- ordered Mg0.5Hg0.5Se0.5Te0.5 (space group P3m1): HSEsol calculated minimum direct band gap 0.623 eV
- Ag3SBr (silver sulfide bromide) (space group R32): optB88-vdW calculated minimum direct band gap 0.964 eV
- SnZrGe2Si2N8 (space group Pm): r2SCANh calculated minimum direct band gap 2.993 eV
- rhombohedral barium titanate (space group R3m), -1.6% equibiaxial strain in (0001): optB86b-vdW+U (remark: doubtful) calculated minimum direct band gap 2.334 eV [expt.: unstrained BaTiO3 (tetragonal, P4mm): smallest direct gap = 3.13 eV (single crystal, 298 K, from k^2 extrapolation, optical absorption edge)]
- Mg2TiGeO6 (space group R3): GW (G0W0@PBEsol) calculated minimum direct band gap 5.495 eV
- SbScSe2Te (space group R3m): LDA (VWN) calculated minimum direct band gap 0.608 eV
- HfGeTi2O8 (space group Pmm2), sheared by +2.25% between the [010] and [001] axes: PBE+rVV10L calculated minimum direct band gap 2.252 eV
- BPS4 (boron thiophosphate) (space group I222), +3.6% (001) biaxial strain, out-of-plane dimension fixed: rev-vdW-DF2 calculated minimum direct band gap 2.007 eV [expt.: unstrained BPS4 (alloy, Ibam): band gap = 3.3 eV (UV-vis-NIR spectroscopy)]
- InGaAl2O6 (space group R3), at 4 GPa: DFT-PBEsol calculated minimum direct band gap 3.509 eV
- SrPbTi2O6 (space group P4/mmm): WC calculated minimum direct band gap 1.954 eV
- rutile (titanium dioxide): GW (G0W0@PBEsol) calculated minimum direct band gap 3.193 eV [expt.: smallest direct gap = 3.2 eV (rutile)]
- Sr3P4 (space group Fdd2), +4.5% uniaxial deformation along [001]: DFT-PBEsol calculated minimum direct band gap 1.082 eV
- 2H-copper aluminum oxide, +2.4% equibiaxial strain in (0001): GW (G0W0@PBE) calculated minimum direct band gap 3.143 eV
- orthorhombic germanium monosulfide (space group Pnma): rev-vdW-DF2 calculated minimum direct band gap 1.127 eV [expt.: smallest direct gap = 1.59 eV (single crystal, 295 K, photoreflectance)]
- AlGa3AsP3 (space group R3m): HSEsol calculated minimum direct band gap 1.866 eV
- low quartz (silica): GW (G0W0@PBEsol) calculated minimum direct band gap 9.070 eV [expt.: SiO2 (P42/mnm): optical gap = 8.75 eV (single crystal, 290 K, optical absorption threshold)]